Au2Rb3I (space group Immm)
functional: MACE-MPA-0 (machine-learned potential)
atomic volume: 45.8 Å3/atom

AlTi2 (space group P6_3/mmc)
functional: LAK
atomic volume: 16.9 Å3/atom

Ti6O (space group P-31m)
functional: GFN1-xTB (tight binding)
atomic volume: 15.8 Å3/atom
experiment: volume 15.43 Å³/atom (diffraction)

ordered Cd0.5Zn0.5S (space group Pmn2_1)
functional: DFT (PBEsol)
lowest q = 0 optical phonon frequency ν_opt (minus sign if imaginary): 44.03 cm⁻¹
mean phonon thermal conductivity κph at a temperature of 300 K: 9.914 W/(m·K)
Tr(κL)/3 at 300 K with zero isotopic mass variance: 10.40 W/(m·K)

SnZnAg2S4 (space group I-42m)
functional: BEEF-vdW
enthalpy of formation: -0.43 eV per atom

Mg4Si3GeN8 (space group P1), -1.2% uniaxial strain along [010]
functional: PBEsol+D3(BJ)
theoretical smallest valence-to-conduction band gap at the same k-point: 4.129 eV

Li3H2F (space group Immm)
functional: DFT (r2SCAN)
me*: 0.68 m0

Os2N (space group P6_3/mmc)
functional: PET-OMat-S (machine-learned potential)
atomic volume: 11.6 Å3/atom

MgSc2HfO6 (space group R3)
functional: DFT (PBEsol)
remark: doubtful
me*: 2.12 m0

K2MoOF5 (space group I4mm)
functional: r2SCAN+D3(BJ)-ATM
magnetization M: 0.11 μB per atom

V4WTa (space group Cmmm)
functional: DFT (PBEsol)
remark: without LO-TO splitting
maximum zone-center phonon frequency (no LO-TO splitting): 249 cm⁻¹

V2CuRuNi2Ga2 (space group C222)
functional: HISS
remark: doubtful: it relaxed to a cell whose proportions differ from the given one's by over 8%
theoretical band-gap energy: 0.00 eV

VCu2RbS4 (space group Ama2), +2.25% shear, axes [100] and [010]
functional: hybrid DFT (HSE06)
theoretical band-gap energy: 2.18 eV
experiment: unstrained VCu2RbS4 (Ama2): band gap 1.45 eV (optical measurement)

D019 Co3W, biaxial ε∥ = -3%, (0001) plane
functional: r2SCAN+rVV10
mean density of states in a window of roughly ±0.2 eV centred on EF: 0.577 states/eV per atom
spin polarization around the Fermi energy: 12.32 %
maximum spin magnetic moment on a single atom: 0.718 μB
strain energy: 45.85 meV per atom
average of the two in-plane principal stresses (tension taken as positive): -23.32 GPa

GaInAuCa (space group C2/m), at 1.5 GPa
functional: DFT (PBEsol)
remark: without LO-TO splitting
maximum zone-center phonon frequency (no LO-TO splitting): 210 cm⁻¹

ZrNi2P2 (space group I4/mmm), +1% biaxial strain in the (100) plane
functional: HSE12s
mean density of states in a window of roughly ±0.2 eV centred on EF: 0.181 states/eV per atom
strain energy: 2.854 meV per atom
average of the two in-plane principal stresses (tension taken as positive): 3.625 GPa

NbP2 (space group C2/m), under uniaxial strain of +2.4% in the [010] direction
functional: r2SCAN+rVV10
strain energy: 6.768 meV per atom
uniaxial stress (tension positive): 5.365 GPa

CoFeB2 (space group Amm2)
functional: rMS-RPBEl
remark: doubtful
enthalpy of formation: -0.34 eV per atom

PbSnGe2 (space group P3m1)
functional: PET-OMat-S (machine-learned potential)
remark: without LO-TO splitting
maximum zone-center phonon frequency (no LO-TO splitting): 207 cm⁻¹

GeO2 (space group Pna2_1)
functional: DFT (PBEsol)
theoretical smallest valence-to-conduction band gap at the same k-point: 3.708 eV
experiment: GeO2 (rutile, P42/mnm): band gap 4.68 eV (10 K, optical absorption)

AlGa3P4 (space group Amm2)
functional: DFT (r2SCAN)
average distance from Ga to its 4 nearest neighbors: 2.368 Å

wurtzite LaN
functional: GW (G0W0 from HSE06)
theoretical smallest valence-to-conduction band gap at the same k-point: 2.523 eV

CSe2 (space group Cmce), at 3 GPa
functional: DFT (LDA)
atomic volume: 20.6 Å3/atom

IrAl (space group P3m1), on the lattice of NiAl
functional: DFT (r2SCAN)
mean nearest-neighbour distance: 2.434 Å
average distance from the Ir site to its 12 nearest neighbors: 2.623 Å